Computed values

[LDA] triclinic Fe2B2O5 (iron(II) pyroborate) in P-1, No. 2: spin moment of Fe = 3.28 μB
[LAK] elpasolite cesium sodium iron chloride: spin moment of Fe = 4.08 μB [measured: ordered moment = 3.4 μB (for Fe, 1.5 K, neutron powder diffraction)]
[revTPSS] β-iron monoselenide in P4/nmm, No. 129: spin moment of Fe = 2.15 μB
[HSE06+D3] hematite (diiron trioxide): spin moment of Fe = 3.92 μB [measured: ordered moment = 4.22 μB (for Fe)]
[revPBE] rhombohedral bismuth iron oxide in R3c, No. 161: spin moment of Fe = 3.53 μB [measured: ordered moment = 3.8 μB (for Fe, approximate)]
[rVV10] hexagonal iron monogermanide in P6/mmm, No. 191: spin moment of Fe = 1.50 μB [measured: ordered moment = 1.5 μB (B35-type hexagonal kagome (CoSn type), single crystal, for Fe, neutron scattering)]
[vdW-DF-cx] fayalite (iron(II) orthosilicate): spin moment of Fe = 3.37 μB [measured: ordered moment = 3.83 μB (fayalite, for Fe, 35 K, M2 site, neutron diffraction)]
[r2SCAN] D03 Fe3Ga in Fm-3m, No. 225: spin moment of Fe = 2.71 μB [measured: ordered moment = 2.18 μB (for Fe, 298 K, site D)]
[PBE+D3] CaFe4Sb12 skutterudite: spin moment of Fe = 0.56 μB
[HSE06] orthorhombic La4FeSb2S10 in Pbcm, No. 57: spin moment of Fe = 3.36 μB
[PBE0] olivine lithium iron(II) phosphate: spin moment of Fe = 3.46 μB [measured: ordered moment = 3.8 μB (olivine, for Fe, neutron diffraction)]
[B3LYP] cementite (Fe3C) in Pnma: spin moment of Fe = 2.79 μB
[LAK] hedenbergite (CaFeSi2O6): spin moment of Fe = 3.49 μB
[PBE+D3] orthorhombic BaFe2Se3 in Pnma, No. 62: spin moment of Fe = 2.75 μB [measured: ordered moment = 2.75 μB (for Fe, 5 K, neutron powder diffraction)]
[PBE] orthorhombic HoFeO3 (holmium ferrite) in Pnma, No. 62 (remark: 4f moments left out): spin moment of Fe = 3.53 μB [measured: ordered moment = 4.6 μB (for Fe, neutron diffraction)]
[revTPSS] schafarzikite (FeSb2O4): spin moment of Fe = 3.50 μB [measured: ordered moment = 3.8 μB (for Fe, roughly, at 4.2 K, by neutron diffraction, on a powder)]